DFT results

[HSE06] MgHgZnTe3 (space group Imm2), +3.6% shear strain between [010] and [001]: calculated band gap = 1.4 eV
[HSE06] chalcopyrite As2GeZn (space group I-42d), under 2 GPa pressure: calculated band gap = 1.2 eV [experimental value: As2GeZn (chalcopyrite, I-42d) at ambient pressure: band gap 1.15 eV (300 K)]
[HSE06] AsBi2NNi6 (space group Fm-3m): calculated band gap = 0.0 eV
[SOGGA] Ag6Al5Ti (space group Cmmm), (001) biaxial strain, ε∥ = +1.5%, ε⊥ = 0: calculated band gap = 0.0 eV
[HSE06] YS2 (space group C2/m): calculated band gap = 2.9 eV
[r²SCAN] InPt2SbTi2 (space group I-42d), (001) plane strained biaxially by -1.2%: calculated band gap = 0.9 eV
[GW (G0W0 from PBEsol)] ordered HfGe0.5Si0.5O4 (space group P-4m2), (001) plane strained biaxially by +1.5%: calculated band gap = 4.8 eV
[rMGGAC] Xe (space group Im-3m), at 4.5 GPa: calculated band gap = 7.4 eV [experimental value: Xe (solid, Fm-3m) at ambient pressure: band gap 9.33 eV]
[r2SCAN+rVV10] H8N2S2Sn4 (space group C2/c): calculated band gap = 1.8 eV
[optB86b-vdW] Mg2PbSeTe2 (space group Cm): calculated band gap = 1.4 eV
[PBEsol] Pb2ScNbO6 (space group C2/m): calculated band gap = 2.2 eV [experimental value: Pb2ScNbO6 (alloy, Pm-3m): band gap 3.2 eV (optical absorption edge)]
[HISS] ordered W0.5Mo0.5S1.5Se0.5, 2D form, uniaxial strain εyy = -1%, y in-plane and ⊥ shortest lattice vector: calculated band gap = 2.3 eV
[PBEsol] Br5Hf2O (space group I4/mmm): calculated band gap = 0.0 eV
[optPBE-vdW] Cu2MgSiTe4 (space group Amm2): calculated band gap = 0.0 eV
[HSE06+D3(BJ)] O2Si (space group P-3m1): calculated band gap = 8.4 eV [experimental value: O2Si (amorphous, fused silica): band gap 9.0 eV (298 K)]
[HSE06] GeS2Sc2Te2 (space group Pmm2): calculated band gap = 0.3 eV
[HSE06] MgZn3Te4 (space group P-4m2): calculated band gap = 2.4 eV [experimental value: MgZn3Te4 (alloy, F-43m): band gap 2.4 eV (UV-vis-NIR transmittance)]
[RS-DDH] AlCsTe2 (space group C2/c): calculated band gap = 3.3 eV
[SCAN] Cu2InAlSSe3 (space group P1): calculated band gap = 0.8 eV
[sX-LDA] MgHg2ZnTe4 (space group I-4): calculated band gap = 1.2 eV
[r²SCAN] CGe5Si4 (space group Imm2), (001) plane strained biaxially by +1%: calculated band gap = 0.0 eV
[HSE06] AgCuCoSn (space group Pmmm), +4.5% shear strain between [010] and [100]: calculated band gap = 0.0 eV
[PBEsol+DMFT] Al2CoHf2Ir2Ni (space group P-4m2), uniaxial strain ∥ [100]: -2%: calculated band gap = 0.0 eV
[HSE12] PtSe6SnV (space group Cm), ferromagnetic (010) planes stacked antiferromagnetically: calculated band gap = 0.0 eV
[PBEsol] Ga5Ti3 (space group Pmmm): calculated band gap = 0.0 eV
[PBEsol] La2O7Pd2 (space group Fd-3m): calculated band gap = 0.5 eV
[HSE06] ordered PbZr0.5Ti0.5O3 (space group P4/mmm): calculated band gap = 2.9 eV
[HSE06+D3(BJ)] Ga5Al3Se7S (space group P3m1), +4.5% shear strain between [11-20] and [0001]: calculated band gap = 1.7 eV
[r²SCAN] ordered W0.75Mo0.25O3 (space group Pmm2), (010) plane strained biaxially by -0.5%: calculated band gap = 0.7 eV
[HSE06] LuScCu2O2Se2 (space group P4mm), at 20 GPa: calculated band gap = 2.7 eV
[HSE06] rock-salt HfN (space group Fm-3m), uniaxial strain ∥ [111]: +2.4%: calculated band gap = 0.0 eV [experimental value: unstrained HfN (Fm-3m): band gap 0 eV (a metal, no gap)]
[Hartree-Fock] C16H28CuN2O2 (space group C2/c), -2.25% biaxial strain in the (100) plane, other dimensions held: calculated band gap = 10.7 eV